First-principles data

| Formula | Symmetry | Case | experimental value | Theory | Remark | Result |
|---|---|---|---|---|---|---|
| TiTaCr | Imma | - | - | DFT (LDA) | - | near-Fermi-level density of states (DOS, window half-width ≈ 0.2 eV) 0.919 states/eV per atom |
| W2Mn4GeSi | P4/mmm | - | - | PET-OMat-S (machine-learned potential) | - | stiffness matrix element C44 88.40 GPa; ν (Hill average) 0.319; longitudinal sound speed in the polycrystalline material 5.906 km s⁻¹; S-wave velocity of the polycrystalline material 3.045 km s⁻¹; elastic Debye temperature θD 436.6 K |
| WHfS4 | Cmm2 | - | - | optB88-vdW | - | formation enthalpy -1.26 eV atom⁻¹ |
| CuAgGa2S3Te | Cm | - | - | hybrid DFT (HSE06) | - | calculated energy gap 1.17 eV |
| InSb3S2Te4 | Pm | (001) biaxial strain, ε∥ = +2%, ε⊥ = 0 | - | evGW@r2SCAN | - | calculated lowest direct band-gap energy E_dir 1.119 eV |
| Pb2Si6C7Ge | R3m | using the Sn2Si6C7Ge cell parameters | - | DFT (r2SCAN) | - | near-Fermi-level density of states (DOS, window half-width ≈ 0.4 eV) 0.090 states/eV per atom |
| C18H10Cl2O2Se2 | P-1 | external pressure of 4 GPa | - | r2SCAN+D3(BJ) | - | maximum first-shell Cl–neighbour separation r_max 1.729 Å; volumetric change -15.08 % |
| Mo4AuGeC2 | P-6m2 | - | - | DFT (LDA) | - | formation enthalpy -0.08 eV atom⁻¹ |
| MoPt2Cd | P4/mmm | - | - | HISS | - | cell volume per atom 15.8 Å3/atom |
| Co5Al7 | Amm2 | - | - | DFT-PBEsol | - | density 5.357 g/cc; nearest-neighbor distance averaged over all atoms 2.425 Å; length of lattice vector a 3.588 Å; length of lattice vector b 5.329 Å; cell parameter along the c axis 15.68 Å; ⟨dNN⟩ (Co site, 12-fold coordination) 2.579 Å |
| Mo2SSe3 | Pmn2_1 | - | - | rev-vdW-DF2 | - | formation enthalpy -0.78 eV atom⁻¹ |
| RhBiSe | P2_13 | (111) biaxial strain, ε∥ = +3%, ε⊥ = 0 | - | sX-LDA | - | calculated lowest direct band-gap energy E_dir 0.768 eV |
| Ti3C2 | P-3m1 | - | - | HSEsol+SOC | - | calculated energy gap 0.00 eV |
| AgCu3Au3 | I4mm | - | - | r2SCAN+SOC | - | formation enthalpy -0.01 eV atom⁻¹ |
| TaAg | Cmme | - | - | OFR2 | - | cell volume per atom 17.2 Å3/atom |
| Na2FeRuS6 | R-3 | - | - | DFT-PBEsol | - | calculated energy gap 0.00 eV |
| RbCrS2O8 | P-3 | - | - | MACE-MPA-0 (machine-learned potential) | - | bulk modulus 31 GPa |
| R-Nb2O5 | C2/m | (010) biaxial strain, ε∥ = +2%, ε⊥ = 0 | - | TASK | - | direction-averaged hole mass mh (harmonic mean) 2.079 m_e |
| Cd2Zn3S2Te3 | R3m | - | - | hybrid DFT (HSE06) | - | formation enthalpy -0.63 eV atom⁻¹ |
| SbS | P-3m1 | +0.5% (0001) biaxial strain | - | PET-OMat-S+D3(BJ) (machine-learned potential) | - | strain energy 0.300 meV per atom; mean in-plane stress σ∥ (positive = tensile) 0.385 GPa |
| ReFeAl | I4mm | - | - | SevenNet-l3i5 (machine-learned potential) | doubtful: it relaxed to a cell whose proportions differ from the given one's by over 8% | formation enthalpy -0.32 eV atom⁻¹ |
| C6H2F4O2 | P21/c | at 1 GPa | - | r2SCAN+D3(BJ) | - | cell volume per atom 9.8 Å3/atom |
| CaH2Te2 | P-3m1 | - | - | RPA@r2SCAN | - | formation enthalpy -0.55 eV atom⁻¹ |
| La3Ni2C6 | I4/mmm | - | - | DFT (r2SCAN) | - | density 6.085 g/cc; nearest-neighbor distance averaged over all atoms 2.199 Å; length of lattice vector a 3.736 Å; cell parameter along the c axis 23.70 Å; mean first-shell distance ⟨R⟩ for the C site 2.213 Å |
| TiSi2 | P6_422 | - | TiSi2 (Fddd): band gap 0 eV (a metal, no gap) | HSE12s | - | calculated energy gap 0.00 eV |
| Mo3Ru2Ni | P-6m2 | - | - | vdW-DF-cx | - | near-Fermi-level density of states (DOS, window half-width ≈ 0.2 eV) 0.884 states/eV per atom |
| RuRh8 | I4/mmm | +2% (001) biaxial strain | - | DFT (r2SCAN) | - | near-Fermi-level density of states (DOS, window half-width ≈ 0.2 eV) 1.115 states/eV per atom; mean in-plane stress σ∥ (positive = tensile) 8.669 GPa |
| CuInI4 | C2/m | at 4 GPa | - | DFT-PBEsol | - | calculated energy gap 0.00 eV |
| Se | Pm-3m | - | Se (P21/c): volume 29.25 Å³/atom (150 K, diffraction) | vdW-DF2 | - | cell volume per atom 25.7 Å3/atom |
| LaZr2Pd2 | I4/mmm | - | - | hybrid DFT (HSE06) | - | near-Fermi-level density of states (DOS, window half-width ≈ 0.2 eV) 0.595 states/eV per atom |
| Ti5Ni3 | P4/mmm | - | - | SevenNet-0 (machine-learned potential) | - | isotropic shear modulus μ (Hill approximation) 27.56 GPa; VRH-averaged elastic modulus E 77.79 GPa; stiffness matrix element C11 176.2 GPa; stiffness matrix element C12 133.6 GPa; stiffness matrix element C13 132.1 GPa; stiffness matrix element C33 165.4 GPa |
| CrRuFeGa | F-43m | - | - | WC | - | near-Fermi-level density of states (DOS, window half-width ≈ 0.2 eV) 0.882 states/eV per atom; mean Fermi velocity ⟨vF⟩ 1.523 10⁵ m/s; spin polarization P close to the Fermi level 91.40 %; maximum atom-resolved spin moment 1.293 Bohr magnetons |